First-principles data

In4TeSeS2, two-dimensional (2D) nanosheet by r2SCAN → electron effective mass 0.22 m_e
RuPdIrSi6 in P3m1 by LDA → density 6.968 g/cm³, mean distance to the nearest neighbour 2.417 Å, lattice constant a 3.992 Å, lattice constant c 9.810 Å, mean distance from the Ir site to its 8 nearest neighbours 2.446 Å
Ag2HfMoF12 in Cmmm, -1% uniaxial strain along [010] by rev-vdW-DF2 → volume 16 Å³/atom
orthorhombic perovskite barium metatitanate by GW (G0W0@LDA) → calculated smallest direct gap 4.167 eV [measured: BaTiO3 (tetragonal, P4mm): smallest direct gap 3.13 eV (single crystal, 298 K, from k^2 extrapolation, optical absorption edge)]
GeCO4 in F-43m by r2SCAN → calculated band gap 3.9 eV
BiSbS3, sheet, -0.8% biaxial strain in its plane by PBE → calculated smallest direct gap 1.281 eV
GeSn5N8 in Pm by PET-OMAD-S+D3(BJ) (machine-learned potential) → lowest optical phonon at the zone centre (negative if imaginary) -148.1 cm⁻¹
Zn6SSe5 in Cm by PBE → formation energy -0.7 eV/atom
Sr2SnTiO6 in Amm2 by PBEsol → formation energy -2.7 eV/atom
PtAg3Sn4 in P2/m by PET-OMAD-S (machine-learned potential) → shear modulus (Hill average) 20.94 GPa, Young's modulus (Hill average) 57.70 GPa, Poisson's ratio (Hill average) 0.378, longitudinal speed of sound in a polycrystal 3.357 km/s, transverse speed of sound in a polycrystal 1.489 km/s, elastic Debye temperature 179.0 K
Ga2AsBi in P3m1, +1% uniaxial strain along [1-100] by PBE → energy relative to the unstrained cell 0.462 meV/atom, uniaxial stress, positive in tension 0.553 GPa
LiCo2GaO4 in C2/m by PBEsol → volume 9 Å³/atom
WMoN2 in Imm2, -0.8% biaxial strain in the (010) plane by r2SCAN → calculated band gap 0.0 eV
wurtzite gallium monoarsenide by PBE+D3 → formation energy -0.4 eV/atom [measured: GaAs (F-43m): formation enthalpy -71 kJ/mol, or -0.368 eV/atom (298 K)]
BaLaGaO4 in I4mm by r2SCAN → calculated smallest direct gap 3.647 eV
V2SiN in P4/mmm by PET-OMat-S (machine-learned potential) (remark: not the ground state) → shear modulus (Hill average) 67.79 GPa, Young's modulus (Hill average) 181.1 GPa, elastic constant C11 296.4 GPa, elastic constant C12 208.7 GPa, elastic constant C13 70.65 GPa, elastic constant C33 366.2 GPa
Co2NiAg2CuAl6 in Pmm2 by PBEsol → magnetic moment 0.1 μB/atom
Zr3TiO8 in P-4m2, at 2 GPa by rigid-ion Morse (force field) (remark: doubtful) → volume 11 Å³/atom
Cs2CoAsI in Ima2 by PBE → density of states within about 0.2 eV of the Fermi level 0.629 states/eV per atom
titanium(II) oxide in Pm-3m by PBEsol → density 4.848 g/cm³, mean distance to the nearest neighbour 2.017 Å, lattice constant a 4.033 Å, shortest distance from Ti to another atom 2.017 Å [measured: TiO (cubic NaCl type, Fm-3m): density 4.88 g/cm³]
Ga2TeSe in R-3m, +1% biaxial strain in the (11-20) plane by PBEsol → volume 22 Å³/atom
Al3SbAs2 in P3m1 by PBE → electron effective mass 0.09 m_e
PbSiCSn in Pmn21 by r2SCAN → density of states within about 0.2 eV of the Fermi level 0.354 states/eV per atom
W5Mo2 in Fmmm, +3.6% uniaxial strain along [010], other dimensions held by r2SCAN → mean distance to the nearest neighbour 2.737 Å, shortest distance from W to its first shell of neighbours 2.734 Å, longest distance from W to its first shell of neighbours 2.807 Å
Ag3Cu3Sn2 in Pmm2 by TPSS → calculated band gap 0.0 eV
Ga2NBr in P-6m2 by LDA → calculated smallest direct gap 0.850 eV
InAl5PAs5 in Cm by r2SCAN → volume 23 Å³/atom
β-trisilicon tetranitride, at 16 GPa by non-SCC DFTB (tight binding) → lowest optical phonon at the zone centre (negative if imaginary) 106.9 cm⁻¹
CsMnCl3 in R3m by PBEsol → magnetic moment 0.3 μB/atom
SiC3 in R3m, +0.75% biaxial strain in the (0001) plane by PBE0@PBE → calculated smallest direct gap 4.902 eV
PdPtSi2 in P21/m by PET-OMat-S (machine-learned potential) → formation energy -0.6 eV/atom
rock-salt NbC in Fm-3m by PBE → bulk modulus 302 GPa [measured: bulk modulus 281 GPa (powder, synchrotron X-ray diffraction in a diamond anvil cell to 38 GPa)]